First-principles data

At the M11-L level, LaAlSe2 (Pm, No. 6) shows a m_e* of 0.57 m0.
According to DFT (PBEsol), Rh2PtAl4 (R-3m) has a formation energy from the elements of -0.93 eV atom⁻¹.
According to DFT-LDA, manganese diboride (P6/mmm, No. 191) (remark: not the ground state) has a net spin moment of 0.54 μB per atom. In the lab, MnB2 (P6/mmm) shows a saturation moment per atom of 0.0633 μB (AlB2 type).
According to DFT (PBEsol), Mo3MnInSnC2 (P3m1, No. 156) (periodic 1/1 multilayer) has a formation energy from the elements of -0.07 eV atom⁻¹.
According to MS-B86bl, osmium dinitride (Pnnm, No. 58) has a cell volume per atom of 9.1 A^3/atom.
At the DFT-LDA level, Cu3Au-type MnNi3 shows a cell volume per atom of 10.3 A^3/atom. As measured, MnNi3 (Pm-3m) has a volume of 11.60 Å³/atom (diffraction).
According to DFT (PBEsol), ordered Hf0.5Zr0.5TiGe (P21/m, No. 11) (periodic 2/2 multilayer) has a cell volume per atom of 17.4 A^3/atom.
According to DFT-LDA, Ta3Au (P4/mmm, No. 123) has an electronic density of states near the Fermi level (within about 0.4 eV) of 0.850 states/eV per atom.
According to HSE06 hybrid DFT, A15 Nb3Ge (Pm-3n) has an electronic density of states near the Fermi level (within about 0.4 eV) of 0.925 states/eV per atom.
According to SCAN+rVV10, a sheet of PbAt2 (two layers, turned 180°, At over At) has a bilayer E_bind per unit area of 0.108 J/m².
According to MN15-L, C15 NbCo2 (Fd-3m) has an electronic density of states near the Fermi level (within about 0.4 eV) of 1.443 states/eV per atom.
According to BLYP+U, ordered BaMo0.5W0.5O4 (I-4, No. 82) (periodic 1/1 multilayer) (remark: doubtful) has a m_e* of 1.84 m0.
According to DFT-LDA, a freestanding sheet of lutetium oxybromide (2L, parallel, top-layer Br over bottom-layer Lu) has an electron affinity χ of 3.66 eV.
At the MACE-MPA-0 (machine-learned potential) level, Pd2AlSn (Pmc21, No. 26) (periodic 1/1 multilayer) shows a cell volume per atom of 17.9 A^3/atom.
According to r2SCAN meta-GGA, Ti2CdAu (P21/m) (2 + 2 superlattice) has a formation energy from the elements of -0.25 eV atom⁻¹.
At the HSEsol level, LuScH2Br4 (P-3m1, No. 164) (periodic 2/2 multilayer) shows a calculated electronic band gap of 3.60 eV.